When GaBAs2 (space group R3m) is calculated with DFT (PBE) (remark: without LO-TO splitting), the highest phonon wavenumber at q = 0 (without LO–TO splitting) is 624 cm^-1.
We ran rigid-ion Morse (force field) on ordered Ge0.5Si0.5O2 (space group P-42_1m) ((001) biaxial strain, ε = +2.4%) and found that its strain-induced change in total energy is 13.07 meV atom⁻¹ and its half-trace of the in-plane stress tensor (compression negative) is 9.167 GPa.
When SiGe (space group I-4m2) is calculated with MACE-MPA-0 (machine-learned potential), the atomic volume is 21.7 A^3/atom.
When PdPtBr4 (space group Pc) is calculated with DFT (PBEsol) (remark: doubtful), the static dielectric constant ε0 is 11.2.
In the lab, unstrained Si3N4 (Fd-3m) shows a band gap of 5.05 eV. When willemite-II Si3N4 ((111) biaxial strain, ε = -0.5%) is calculated with HSE06@PBE, the calculated smallest valence-to-conduction band gap at the same k-point is 5.674 eV.
In the lab, ZnGeN2 (Pna21) at ambient pressure shows a volume of 11.40 Å³/atom (diffraction). When ZnGeN2 (space group Ima2) (under 10 GPa pressure) is calculated with PET-OMat-S (machine-learned potential), the atomic volume is 12.2 A^3/atom.
We ran PBEsol+SOC on a two-dimensional crystal of ordered Sb2Se0.5Te2.5 (under an in-plane biaxial strain of +2%) and found that its E_vac − E_VBM is 5.09 eV.
When PdPtSn8 (space group C222) (+3% strain applied along the [100] axis) is calculated with DFT (PBE), the atomic volume is 25.7 A^3/atom.
We ran DFT (LDA) on FePtPd3Ni3 (space group P-4m2) ([001], [100] shear strain component = +2.25%) and found that its density of states within about 0.2 eV of the Fermi energy is 1.317 states/eV per atom, its spin polarisation near the Fermi level is -66.22 % and its largest atomic spin magnetic moment is 3.174 μ_B.
We ran GLLB-SC on ordered Mg0.5Zn0.5O (space group P3m1) and found that its electron band mass is 0.33 m_e.
As measured, InN (F-43m) has a highest zone-centre phonon of 457 cm⁻¹ (film, Raman scattering). When zinc-blende InN is calculated with PBE+D3(BJ) (remark: without LO-TO splitting), the highest phonon wavenumber at q = 0 (without LO–TO splitting) is 451 cm^-1.
When zinc-blende CrSe is calculated with DFT (r2SCAN) (remark: doubtful: it includes the strain energy of another functional's geometry), the formation energy from the elements is -0.54 eV per atom.